First-principles data

Measurements on CoSn (P6/mmm) find a band gap of 0 eV (metallic, no gap). At the HSE06 level, CoSn [Pm-3m] shows a calculated VBM–CBM gap of 0.00 eV. At the PET-MAD-S 1.6 (machine-learned potential) level, SrPtZnAs2 [I-4m2] (remark: without LO-TO splitting) shows a highest optical phonon frequency at Γ of 182 1/cm. At the SevenNet-l3i5+D3(BJ) (machine-learned potential) level, LaLuCl2Br4 [C2] shows a VRH shear modulus G of 4.26 GPa, an aggregate Young's modulus Y (VRH) of 11.24 GPa and a Hill-averaged Poisson ratio of 0.318. According to BEEF-vdW, AgSn2Sb [P4/mmm] has an electronic density of states near the Fermi level (within about 0.2 eV) of 0.577 states/eV per atom and a mean Fermi speed of 9.294 10⁵ m/s. According to r2SCAN+rVV10, Ge2Ga2Te5 [P-3m1] (-1% biaxial strain in the (0001) plane) has a mean atomic volume of 26.6 Å³/atom. According to r2SCAN, SrGe5Te6 [C2/m] (fixed SrSn5Te6 cell) has a calculated VBM–CBM gap of 0.88 eV. According to PBEsol, ScNbO4 [Cmmm] ([100] axis strained uniaxially by +1.6%) has a mean atomic volume of 11.9 Å³/atom. According to r2SCAN, BeHgZn3Te5 [Imm2] has a ΔE_f of -0.44 eV per atom.